| Compound | Space group | System | Theory | Remark | Result | experiment |
|---|---|---|---|---|---|---|
| rhombohedral Au2SbSn(11-20) | R-3m, no. 166 | film 8.1 angstroms in thickness | HSE | - | average DOS within approximately ±0.2 eV of the Fermi level 0.404 states/eV per atom | - |
| tetragonal Cu9Pd2Pt | P4/mmm, no. 123 | neutral Pt monovacancy (V_Pt), 48 atoms per supercell, pure elements as reference | HSE | doubtful: it includes the strain energy of another functional's geometry | defect formation enthalpy ΔHf 1.8 eV | - |
| monoclinic Mg2V2O7 (magnesium pyrovanadate) | C2/m, no. 12 | (110) surface, film 15.1 angstroms in thickness | HISS | - | valence band maximum below the vacuum level 9.2 eV | - |
| vacancy-ordered double perovskite caesium zirconium chloride | - | - | SevenNet-l3i5 (machine-learned potential) | - | average volume per atom 35 Å^3/atom | volume = 31.50 Å³/atom (diffraction) |
| trigonal LiNaTe2Zn(11-20) | P3m1, no. 156 | film 11.0 angstroms in thickness | optB88-vdW | - | valence band maximum below the vacuum level 5.1 eV | - |
| 2H β-gallium monoselenide | - | Pt atom occupying a Se lattice site (Pt_Se), 1-in-16 replacement | HSE06+D3(BJ) | - | computed maximum bandgap in the neighbourhood of the Fermi energy 1.379 eV; computed energy gap between occupied and unoccupied states 1.379 eV | undoped GaSe (P63/mmc): band gap = 2.0 eV |
| monoclinic C2La2O(010) | C2/c, no. 15 | film 4.3 angstroms in thickness | HSE | doubtful: it includes the strain energy of another functional's geometry | surface energy per unit area 0.8 J/m2 | - |
| orthorhombic RuTa2 | Fmmm, no. 69 | - | vdW-DF3-opt2 | - | average volume per atom 16 Å^3/atom | - |
| hexagonal Cu2GePd6(10-10) | P-62m, no. 189 | film 6.3 angstroms in thickness | HSE03 | - | average DOS within approximately ±0.2 eV of the Fermi level 0.289 states/eV per atom | - |
| rhombohedral RbScTe2(11-20) | R-3m, no. 166 | film 6.4 angstroms in thickness | HISS | - | CBM depth below vacuum 2.7 eV | - |
| lacunar spinel GeSe8V4(001) | - | film 5.0 angstroms in thickness | BLYP | - | computed VBM–CBM gap 0.0 eV | - |
| orthorhombic Ag2BaHfSe4(010) | I222, no. 23 | film 11.4 angstroms in thickness | r²SCAN | - | computed direct band gap 1.714 eV | - |
| tetragonal AgCu4Ge3La2 | P-4m2, no. 115 | - | GGA-PBEsol | - | average DOS within approximately ±0.4 eV of the Fermi level 0.431 states/eV per atom | - |
| BaFeO6I | P312 | (11-20) surface, 5.2 Å film | r²SCAN | not the ground state | surface energy per unit area 0.7 J/m2 | - |
| Ag3Ga3Mg | - | (10-11)-oriented film, thickness ≈ 13 Å, indices referred to the ordered cell, Li substituted for the outermost Ag | r²SCAN | - | vacuum work function 3.5 eV | - |
| orthorhombic HgMg3Se2Te2 | Cmm2, no. 35 | - | GGA-PBEsol | doubtful | ε(0) 11 | - |
| CoCr2Se4 | C2/m | (001) surface, 16.3 Å film | r²SCAN | - | average DOS within approximately ±0.2 eV of the Fermi level 0.439 states/eV per atom; spin polarization near EF 56.17 %; largest local magnetic moment (spin contribution) 3.179 Bohr magnetons | - |
| monoclinic CdS7Zn6 | C2, no. 5 | Ga atom occupying a Zn lattice site (Ga_Zn) (site 3 of 3), 1-in-12 replacement | HSE | - | computed maximum bandgap in the neighbourhood of the Fermi energy 2.531 eV; computed energy gap between occupied and unoccupied states 0.000 eV | - |
| monoclinic AlNaSe2(010) | C2/c, no. 15 | film 4.4 angstroms in thickness | HSE | - | valence band maximum below the vacuum level 6.4 eV | - |
| tetragonal Br5InTl4(100) | I4/m, no. 87 | film 5.2 angstroms in thickness | vdW-DF3-opt1 | - | valence band maximum below the vacuum level 5.5 eV | - |
| RuRh4 | C2/m | - | r²SCAN+rVV10 | - | average DOS within approximately ±0.4 eV of the Fermi level 1.157 states/eV per atom | - |
| cubic CuMgRhSn | F-43m, no. 216 | In atom occupying a Sn lattice site (In_Sn), dopant: In, 7.69% | r²SCAN | - | unit-cell edge length a 6.308 Å; average distance from the impurity site to the 8 nearest atoms 2.763 Å; change in cell volume per atom -0.008 % | - |
| monoclinic Bi2Br2MgMnS4(110) | C2/m, no. 12 | film 11.1 angstroms in thickness | r²SCAN | not the ground state | CBM depth below vacuum 4.0 eV | - |
| RbIrTe2 | R-3m | (11-20) surface, 8.2 Å film | DFT-LDA | - | CBM depth below vacuum 3.3 eV | - |
| tetragonal Al3GaN6Sc2 | P4mm, no. 99 | In atom occupying an Al lattice site (In_Al) (site 3 of 3), 1-in-12 replacement | r²SCAN+rVV10 | - | substitution energy E_sub 3.2 eV | - |
| orthorhombic CsLi2Sb | Pmmn, no. 59 | Sn atom occupying a Sb lattice site (Sn_Sb), 1-in-8 replacement | mBJ | - | computed maximum bandgap in the neighbourhood of the Fermi energy 0.805 eV; computed energy gap between occupied and unoccupied states 0.545 eV | - |
| cubic CoCr2Ge(110) | F-43m, no. 216 | film 6.0 angstroms in thickness | MACE-MPA-0 (machine-learned potential) | - | surface energy per unit area 1.8 J/m2 | - |
| AuAg | P-6m2 | - | GGA-PBEsol | - | enthalpy of formation 0.0 eV/atom | Ag0.5Au0.5 (alloy, Fm-3m): formation enthalpy = -0.95 kcal/mol (solid solution) |
| orthorhombic Co2PtY5 | Fmmm, no. 69 | Zn atom occupying a Co lattice site (Zn_Co), 1-in-8 replacement | optPBE-vdW | doubtful: it includes the strain energy of another functional's geometry | substitution energy E_sub 0.3 eV | - |
| monoclinic Pt7Ti | C2/m, no. 12 | Mo atom occupying a Ti lattice site (Mo_Ti), 1-in-4 replacement | HSE | - | average DOS within approximately ±0.4 eV of the Fermi level 0.661 states/eV per atom | - |
| ScZr2Co | - | (100) film, about 9 Å thick (on the ordered crystal's own axes) | r²SCAN | - | average DOS within approximately ±0.2 eV of the Fermi level 1.281 states/eV per atom | - |
| monoclinic Ca2GaPd6 | C2/m, no. 12 | Zn atom occupying a Pd lattice site (Zn_Pd) (11-fold site), 1-in-24 replacement | GGA-PBEsol | - | average DOS within approximately ±0.4 eV of the Fermi level 0.375 states/eV per atom | - |